trigonal Li₂AgF₃ (#164) | SevenNet-0 (machine-learned potential) | formation energy per atom -2.25 eV per atom
stannite-type Ag₂ZnSnS₄, +1.6% equibiaxial strain in (100) | PET-OMAD-S (machine-learned potential) | total energy per atom referenced to zero strain 1.877 meV per atom | half-trace of the in-plane stress tensor (compression negative) 0.823 GPa
In2AlN3 (P63mc) | SevenNet-0 (machine-learned potential) | mean atomic volume 14.2 Å³ per atom
trigonal Ta₂WMoSe₈ (#156), uniaxially strained by -0.75% along [112̄0] | PBE+D3(BJ) | mean transverse strain ε_trans 0.136 %
ZrFe6Ga6 (Immm) | LDA | magnetization M 0.72 μB per atom
TaMo5N6 (C2/m), +1.2% uniaxial strain along [010] | PBEsol | DOS within ~0.4 eV of EF 0.435 states/eV per atom | total energy per atom referenced to zero strain 1.959 meV per atom | uniaxial stress σ (positive in tension) 5.305 GPa
orthorhombic SrCaH₄ (#31) | HSE06@PBE | theoretical minimum direct band gap 4.919 eV
rock-salt GaN (#225) | PET-OMAD-S+D3(BJ) (machine-learned potential) | formation energy per atom -0.30 eV per atom; vs experiment: GaN (P63mc): formation enthalpy -100 kJ/mol
orthorhombic CoFe (#65) | WC | magnetization M 2.15 μB per atom; vs experiment: CoFe (phase not stated): saturation moment per atom 2.4 μB (293 K)
wurtzite InAs, under 3 GPa pressure | r2SCAN | mean atomic volume 27.2 Å³ per atom; vs experiment: InAs (F-43m) at ambient pressure: volume 27.79 Å³/atom (diffraction)
rock-salt LaSe (Fm-3m) | PBE | elastic stiffness c44 16.70 GPa | isotropic Poisson ratio (VRH) 0.298 | aggregate compressional wave velocity VP 4.207 km/s | isotropic aggregate VS 2.256 km/s | θD^el 245.8 K; vs experiment: Debye temperature 231 K (calorimetric, low-temperature specific heat)
monoclinic SnWS₄ (#10), under 4 GPa pressure | rev-vdW-DF2 | mean atomic volume 19.3 Å³ per atom